First-principles data

Q: What does r²SCAN give for cubic CuPd<sub>6</sub>Eu<sub>2</sub> (Fm-3m)?
A: The maximum atomic magnetic moment μ<sub>max</sub> is 6.61 μB, the magnetisation μ<sub>0M</sub> is 0.00 T, the magnitude of the spin polarization at the Fermi level is 0.0 % and the energy change from FM to the most stable non-FM ordering is -4.1 meV per magnetic atom.

Q: What does r²SCAN give for orthorhombic NiGeSe (Pca2<sub>1</sub>)?
A: The modulus of elasticity in shear is 72.5 GPa and the modulus of elasticity in tension is 179 GPa.

Q: What does r²SCAN give for cubic InRhLi<sub>2</sub> (F-43m)?
A: The volume per atom is 15.4 A^3/atom.

Task: estimate the r²SCAN result for orthorhombic Ca<sub>2</sub>C<sub>3</sub> (Fdd2).
Answer: net magnetic moment μ 0.00 μ_B/atom

Q: What does G0W0 with the Wannier-Mott model (from r²SCAN) give for cubic perovskite cesium tin bromide (remark: with the Wannier-Mott model standing in for that equation)?
A: The theoretical optical band gap (G0W0-BSE) is 1.18 eV.

Q: What does HSE give for Li2CdSnS4 (Pmn21)?
A: The theoretical band gap is 3.09 eV.
Experimentally, it has a band gap of 3.26 eV (powder, diffuse reflectance).

Task: estimate the HSE result for Si2ON2 (Pnma).
Answer: theoretical band gap 6.46 eV

Task: estimate the r²SCAN+rVV10 result for rhombohedral La<sub>3</sub>CaC (R-3m).
Answer: maximum atomic magnetic moment μ<sub>max</sub> 0.09 μB, magnetisation μ<sub>0M</sub> 0.03 T, magnitude of the spin polarization at the Fermi level 1 % and energy change from FM to the most stable non-FM ordering 24 meV per magnetic atom